formula & space group & case & method & remark & result & observed \\
\hline
YSc$_2$S$_3$ & P$\bar{3}$m1 & - & MS1 & - & computed E$_{gap}$ 0.00 eV & - \\
AgBi$_3$S$_6$ & P$\bar{1}$ & +0.8% uniaxial strain along [010] & optPBE-vdW & - & lowest optical phonon frequency at Γ (imaginary shown as negative) 27.77 1/cm & - \\
pyrochlore Lu$_2$Ti$_2$O$_7$ & - & +1% uniaxial strain along [001], other dimensions held & DFT-PBEsol & - & lowest optical phonon frequency at Γ (imaginary shown as negative) -47.41 1/cm; one-third of the trace of the high-frequency dielectric tensor 6.096; mean long-wavelength refractive index 2.469; Δn (n$_e$ − n$_o$) 0.009 & - \\
CuAlSnTe4 & I-4 & - & r2SCAN+SOC & - & volume per atom 31.8 Å³/atom & - \\
Hf$_2$Ti$_2$O & P4/mmm & +2% uniaxial strain along [110] & HSEsol & - & electronic DOS in a window of about ±0.2 eV centered on the Fermi energy 0.501 states/eV per atom; E(ε) − E(0) 4.740 meV atom⁻¹; uniaxial stress (+ tensile, − compressive) 4.845 GPa & - \\
Ta4AlW5 & P4/mmm & - & DFT-PBEsol & - & C$_{33}$ 414.4 GPa; C$_{44}$ 77.30 GPa; Voigt-Reuss-Hill Poisson ratio ν$_{VRH}$ 0.340; longitudinal sound speed in the polycrystalline material 4.677 km/s; speed of sound (shear waves, polycrystal) 2.301 km/s; elastic-constant Debye temperature T$_D$ 303.6 K & - \\
Ba2LaRuO6 & R-3, rhombohedral & +2% strain applied along the [0001] axis & DFT-r2SCAN & not the ground state & largest local magnetic moment (spin contribution) 1.822 μ_B; E(ε) − E(0) 1.858 meV atom⁻¹; uniaxial stress (+ tensile, − compressive) 1.803 GPa & unstrained Ba2LaRuO6 (P-1): ordered moment = 1.96 μB (powder, for Ru, neutron diffraction) \\
Nb$_5$Cr & Cmmm & - & DFT-PBEsol & - & volume per atom 16.5 Å³/atom & - \\
Ta2IrCo3 & R-3m & - & DFT-PBEsol & - & speed of sound (shear waves, polycrystal) 2.924 km/s; elastic-constant Debye temperature T$_D$ 412.0 K & - \\
MgNi$_2$Si$_2$ & I4/mmm & - & DFT-r2SCAN & - & ΔH$_f$ -0.40 eV/atom & - \\
Hf4VRu & P4/mmm & - & r2SCAN+SOC & not the ground state & computed E$_{gap}$ 0.00 eV & - \\
Ba4Y3LuO10 & Cm & - & DFT-HSE06 & - & ΔH$_f$ -3.19 eV/atom & - \\
MoRu & Pm$\bar{3}$m & on the lattice of VRu & vdW-DF-cx & - & electronic DOS in a window of about ±0.2 eV centered on the Fermi energy 1.849 states/eV per atom; ⟨v$_F$⟩ 3.758 10⁵ m/s & - \\
V$_4$PdSi$_5$ & P4/mmm & - & DFT-r2SCAN & - & electronic DOS in a window of about ±0.2 eV centered on the Fermi energy 0.847 states/eV per atom & - \\
Ba$_4$SbP & P4/mmm & on the lattice of Ba4AsP & DFT (LDA) & - & electronic DOS in a window of about ±0.2 eV centered on the Fermi energy 0.699 states/eV per atom & - \\
TaTiSn$_2$C$_4$ & P3m1 & - & DFT-PBEsol & without LO-TO splitting & highest Γ-point phonon frequency 666 1/cm & - \\
HfTaN & Cmmm & - & r2SCAN-L & - & electronic DOS in a window of about ±0.2 eV centered on the Fermi energy 0.502 states/eV per atom & - \\
BeAl2SiAs4 & I-42m & - & PET-OMat-S (machine-learned potential) & - & bulk modulus K 70 GPa & - \\
CuInGeS$_4$ & I$\bar{4}$ & on the lattice of CuInSiS4 & DFT-PBEsol & without LO-TO splitting & highest Γ-point phonon frequency 387 1/cm & - \\
TaWMo$_2$N$_4$ & P$\bar{3}$m1 & at 3 GPa & DFT-r2SCAN & - & relative volume change -0.787 % & - \\
LaAu$_2$ZnSn & F222 & - & DFT-PBEsol & - & volume per atom 21.9 Å³/atom & - \\
Y$_2$TiNbSi$_2$ & P$\bar{4}$m2 & - & DFT-PBEsol & doubtful: two programs disagree under PBEsol & net magnetization 0.08 μB/atom & - \\
Co$_2$HfSi$_2$ & I4/mmm & - & DFT-r2SCAN & - & resistivity ρ at 300 K 12.3 uOhm cm & - \\
CsScCdF$_6$ & P312 & - & GW (G0W0 from r2SCAN) & - & computed smallest valence-to-conduction band gap at the same k-point 8.897 eV & - \\
SrCaRh$_3$Mg & R3m & - & TPSS & doubtful: the average over energy may be far from the value at the Fermi level itself, and can even change the other way & electronic DOS in a window of about ±0.4 eV centered on the Fermi energy 0.907 states/eV per atom & - \\
HfScZnGa & F$\bar{4}$3m & - & PET-OMAD-S (machine-learned potential) & - & Voigt–Reuss–Hill shear modulus 41.77 GPa; Hill Young's modulus E$_H$ 109.9 GPa; C$_{11}$ 180.7 GPa; C$_{12}$ 28.09 GPa; C$_{13}$ 88.08 GPa; C$_{33}$ 121.4 GPa & - \\
AlSiP & P3m1 & -4.5% biaxial strain in the (0001) plane, other dimensions held & rSCAN & - & E(ε) − E(0) 65.61 meV atom⁻¹; average in-plane stress (σ$_{xx}$ + σ$_{yy}$)/2 (tensile > 0) -12.39 GPa & - \\
Sn$_2$Ge$_4$SeTe$_5$ & P3m1 & - & PET-MAD-S 1.6 (machine-learned potential) & - & Voigt–Reuss–Hill shear modulus 20.43 GPa; Hill Young's modulus E$_H$ 49.17 GPa; C$_{11}$ 72.89 GPa; C$_{12}$ 14.69 GPa; C$_{13}$ 19.14 GPa; C$_{33}$ 25.82 GPa & - \\
In$_2$GaAlO$_6$ & P$\bar{6}$m2 & at 5 GPa & DFT-PBEsol & without LO-TO splitting & highest Γ-point phonon frequency 746 1/cm & - \\
Ca2In3GaTe8 & Pm & - & HSEsol & - & volume per atom 32.5 Å³/atom & - \\
Au$_4$CuIn & P3m1 & - & SevenNet-0 (machine-learned potential) & - & C$_{44}$ 10.78 GPa; Voigt-Reuss-Hill Poisson ratio ν$_{VRH}$ 0.459; longitudinal sound speed in the polycrystalline material 2.723 km/s; speed of sound (shear waves, polycrystal) 0.749 km/s; elastic-constant Debye temperature T$_D$ 97.09 K & - \\
Zr$_2$SnSe$_6$ & P$\bar{3}$m1 & - & HSE06+D3(BJ) & - & volume per atom 24.0 Å³/atom & - \\